rutile CrO₂ (uniaxial [001] strain of +1.5%) was studied in DFT-LDA, where its net moment equals 0.67 μB per atom. As measured, unstrained CrO2 (P42/mnm) has a saturation moment per atom of 0.67 μB (approximate).

Within GGA-PBEsol, Sr₂RuSnO₆ (space group I4/m) (+1% [001] uniaxial strain, lateral dimensions fixed) is found to have a net moment of 0.20 μB per atom.

antifluorite K₂ReBr₆ (space group Fm3̄m) (+2.4% (001) biaxial strain) was studied in TASK (remark: not the ground state), where its net moment equals 0.33 μB per atom.

AuCrO2 (space group R-3m) was studied in PBE0 (remark: not the ground state), where its net moment equals 0.75 μB per atom.

NiFe (space group R-3m) was studied in GGA-PBE, where its net moment equals 1.54 μB per atom. As measured, NiFe (alloy, Fm-3m) has a saturation moment per atom of 1.64 μB (magnetic induction).

Within GGA-PBEsol, Fe₅Pt (space group P3̄m1) is found to have a net moment of 2.29 μB per atom.

Within PBE+U, La₄FeZnO₈ (space group P1) is found to have a net moment of 0.29 μB per atom.

C1b MnNiSb was studied in vdW-DF-cx, where its net moment equals 1.33 μB per atom. Experimentally, it has a saturation moment per atom of 1.31 μB (cubic).